{"formula": "zirconium aluminum germanide Zr2Al5Ge", "sg": "Cmmm", "case": "(101)-oriented surface", "xc": "DFT (PBEsol)", "vacuum work function [eV]": 4.1}
{"formula": "tantalum nickel boride TaNiB2", "sg": "Pnma", "case": "(100)-oriented surface, no spin", "xc": "r2SCAN meta-GGA", "vacuum work function [eV]": 4.3}
{"formula": "Cr8MnNi3 intermetallic", "sg": "C2/m", "case": "(001)-oriented surface", "xc": "r2SCAN meta-GGA", "specific surface energy [J/m^2]": 2.1}
{"formula": "WRh intermetallic", "sg": "Pmma", "case": "dilute limit of Cu doping", "xc": "r2SCAN meta-GGA", "Cu solution enthalpy [eV]": 0.57, "E_sol(Cu) at the solubility limit [eV]": 0.57, "ΔV per Cu atom [Å3]": -2.8, "change in heat of solution ΔH_sol on going from the elemental reference to saturation [eV]": 0.00}
{"formula": "CoAsS", "sg": "P213", "xc": "r2SCAN+rVV10", "volume per atom [A^3/atom]": 14, "experimental value": "CoAsS (Pca21): volume = 14.49 Å³/atom (diffraction)"}
{"formula": "RbK2NaMg6Sn2O12", "sg": "C2/m", "xc": "HSE06 hybrid DFT", "computed band gap E_g [eV]": 5.0}
{"formula": "L11 NiCu", "sg": "R-3m", "case": "(10-14) surface", "xc": "r2SCAN meta-GGA", "vacuum work function [eV]": 4.7}
{"formula": "Cs3SbSe3", "sg": "P213", "xc": "r2SCAN+rVV10", "calculated density [g/cm3]": 4.28, "energy relative to competing phases [meV per atom]": -78, "cohesive energy of the solid [eV atom⁻¹]": 3.04}